Computed values

Task: estimate the r2SCAN meta-GGA result for IrPt2NiSi4 (Pm).
Answer: volume 14.1 Å³ per atom

Task: estimate the DFT (PBE) result for InSc3Y3N7 (R3m, rhombohedral) (+3% strain applied along the [0001] axis).
Answer: volume 13.4 Å³ per atom

Task: estimate the DFT (PBE) result for cubic strontium titanate (Pm-3m, cubic).
Answer: lowest optical phonon at the zone centre (negative if imaginary) -131.0 cm⁻¹ and mean electronic relative permittivity 6.336
In experiments on it, the electronic permittivity is 5.1 (cubic perovskite, single crystal, ellipsometry).

Task: estimate the DFT (PBE) result for Co4B3 (C2/c, monoclinic) (ε = +1% along [001], all other strain components zero).
Answer: net moment 0.18 μB per atom

Q: What does DFT (PBEsol) give for Sn3Sb (Pmmm, orthorhombic)?
A: The bulk modulus is 57 GPa.

Task: estimate the DFT-LDA result for Ga4Na (I4/mmm, tetragonal) (+1% strain applied along the [001] axis).
Answer: density of states within about 0.2 eV of the Fermi level 0.189 states/eV per atom, energy relative to the unstrained cell 0.659 meV/atom and uniaxial stress, positive in tension 1.257 GPa

Q: What does DFT (PBEsol) give for HfTiO4 (P21/c) (+2% uniaxial strain along [100], other dimensions held)?
A: The lowest optical phonon at the zone centre (negative if imaginary) is -176.1 cm⁻¹.

Task: estimate the DFT-LDA result for SnZrS2Se2 (P3m1, trigonal) (+1% strain applied along the [1-100] axis).
Answer: energy relative to the unstrained cell 0.856 meV/atom and uniaxial stress, positive in tension 1.203 GPa

Task: estimate the DFT (PBE) result for ZnPbSSe (R3m, rhombohedral).
Answer: density 5.441 g/cm³, mean distance to the nearest neighbour 2.539 Å, lattice constant a 4.135 Å, lattice constant c 23.72 Å and mean distance from the Pb site to its 4 nearest neighbours 2.907 Å

Task: estimate the PET-OMAD-S+D3(BJ) (machine-learned potential) result for GaIn3PAs3 (R3m, rhombohedral) (+1.5% strain applied along the [11-20] axis).
Answer: volume 25.5 Å³ per atom

Task: estimate the rev-vdW-DF2 result for HgZnS2 (P-3m1).
Answer: volume 23.0 Å³ per atom

Q: What does PET-MAD-S 1.6+D3(BJ) (machine-learned potential) give for yttrium platinum bismuthide (F-43m, cubic) (-2% strain applied along the [111] axis)?
A: The lowest optical phonon at the zone centre (negative if imaginary) is 114.0 cm⁻¹.